First-principles data

A15 V<sub>3</sub>Pd [Pm-3n] / HSE06 / atomic volume 13.5 Å^3/atom [measured: volume 13.96 Å³/atom (diffraction)]
Mg<sub>2</sub>Pt<sub>5</sub>P<sub>2</sub> [P4/mmm] / PET-OMat-S (machine-learned potential) / atomic volume 15.9 Å^3/atom
CoMgIn3 [Pm-3m] / PBEsol / atomic volume 23.4 Å^3/atom
RuPdZnGa [F-43m] / r²SCAN / atomic volume 13.6 Å^3/atom